Simulation summary

| formula | symmetry | case | theory | remark | result | experiment |
|---|---|---|---|---|---|---|
| Mg4 S2 Se1 Te1 | R3m | - | LDA+U | - | atomic volume 25 A^3/atom | - |
| Ge2 Mg1 O5 Zn2 | R3m | - | LDA | - | calculated band-gap energy 0.3 eV | - |
| O2 S3 Sb2 Sr2 | C2/m | biaxial ε_∥ = +2.4%, (001) plane | GW (G₀W₀@r2SCAN) | - | calculated band-gap energy 1.9 eV | unstrained O2 S3 Sb2 Sr2 (P21/c): band gap = 2.44 eV (powder, diffuse reflectance) |
| strontium thorium fluoride (SrThF6) | Fm-3m | - | optB86b-vdW | doubtful: it includes the strain energy of another functional's geometry | formation energy from the elements -4.1 eV/atom | - |
| cubic CaFeO3 | - | using the SrFeO3 cell parameters | PBEsol+DMFT | - | max. long-lived d moment (PM state) 3.708 Bohr magnetons; maximum equal-time d-shell moment 3.874 Bohr magnetons | - |
| θ-Al2O3 | C2/m | +1.6% strain applied along the [100] axis | r²SCAN | - | lattice parameter a 11.98 Å; unit-cell edge length b 2.897 Å; lattice parameter c 5.592 Å; calculated density 3.595 g/cm3; average distance from each atom to its closest neighbor 1.786 Å; minimum first-shell distance around Al 1.753 Å | Al2O3 (C2/m): a = 11.86, c = 5.63 Å (powder, X-ray diffraction, on the paper's own axes); unstrained Al2O3 (θ, C2/m): density = 3.56 g/cm³ (293 K) |
| Rb4H4TeS3 | Cm | - | LDA | - | calculated min. direct gap 1.218 eV | - |
| calcium nickel silicide (CaNi2Si) | P6_3/mmc | - | AM05 | - | electronic density of states near the Fermi level (within about 0.2 eV) 0.559 states/eV per atom | - |
| Bi2InTeSe3Cl | Cm | - | MS-PBEl | - | electron effective mass 0.25 m_0 | - |
| magnesium zinc oxide (MgZn2O3) | P3m1 | - | GGA-PBEsol | without LO-TO splitting | highest optical phonon frequency at Γ 582 cm-1 | - |
| Al2SiO5 | Cmcm | - | HSE06 | - | calculated min. direct gap 7.664 eV | Al2SiO5 (Pnma): band gap = 9.1 eV (single crystal, XPS valence edge plus core-level electron energy loss onset) |
| titanium indium boride (Ti3InB4) | Pmmm | - | HSE06 | - | wavenumber of the lowest-lying optical phonon at the Brillouin zone centre (negative if imaginary) 138.7 cm-1 | - |